Computed values

Formula, Space group, System, experiment, Method, Remark, Result
CuInSn₂O₆, R3, -, -, r2SCAN meta-GGA, -, cell length a 5.405 Å; lattice parameter c 14.73 Å; mass density 6.839 g cm⁻³; avg. NN distance rNN 2.047 Å
HfV₂N, P4/nmm, -, -, OFR2, -, density of states within about 0.2 eV of the Fermi energy 0.821 states/eV per atom
Ga3AlNP3, Pmm2, -, -, PET-OMat-S (machine-learned potential), -, bulk modulus B 90 GPa
NbSeSH, R3m, "-4.5% uniaxial strain along [11-20], other dimensions held", -, HSE06+D3, -, calculated electronic band gap 2.09 eV
ordered In₀.₈₇₅Al₀.₁₂₅Sb, Amm2, "-3% uniaxial strain along [010], other dimensions held", -, HSE06 hybrid DFT, -, calculated smallest valence-to-conduction band gap at the same k-point 0.567 eV; E(ε) − E(0) 8.467 meV per atom; longitudinal stress in uniaxial tension (+) or compression (−) -2.695 GPa
Co₂Pt₆Ni, Fmmm, -, -, N12, doubtful: it includes the strain energy of another functional's geometry, E_f -0.08 eV atom⁻¹
GaAl2N2As, P3m1, +0.75% biaxial strain in the (10-10) plane, -, N12, -, density of states within about 0.4 eV of the Fermi energy 0.182 states/eV per atom
CdIn₄Sb₄Se, R3m, -, -, r2SCAN meta-GGA, -, mass density 5.541 g cm⁻³; avg. NN distance rNN 2.777 Å; cell length a 4.598 Å; lattice parameter c 55.87 Å; ⟨d⟩ from the In site to its 4 NNs 2.813 Å
MgAg2SnS4, I-42m, -, -, PET-OMAD-S (machine-learned potential), -, V/N 23.2 Å³/atom
Y₂PbC, P6₃/mmc, on the lattice of Y2SnC, -, HISS, -, density of states within about 0.2 eV of the Fermi energy 0.283 states/eV per atom
CoSn2, I4/mcm, -, volume 18.42 Å³/atom (diffraction), DFT (PBEsol), -, V/N 17.7 Å³/atom
LuTaN₂, P6₃/mmc, -, -, SCAN+rVV10, -, E_f -1.77 eV atom⁻¹
Lu2CS, R-3m, -, -, r2SCAN-L, -, V/N 17.4 Å³/atom
K₂CdSnBr₆, R3, -, -, PET-OMAD-S (machine-learned potential), -, V/N 33.5 Å³/atom
Ti₂NiCd₅, I4/mmm, -, -, DFT (PBEsol), without LO-TO splitting, highest phonon wavenumber at q = 0 (without LO–TO splitting) 245 cm^-1
Na₂ScCrO₄, P2/m, -, -, PBEsol+DMFT, -, largest local d moment surviving at long times in the paramagnet 2.933 μ_B; largest instantaneous d-shell moment m_inst 3.072 μ_B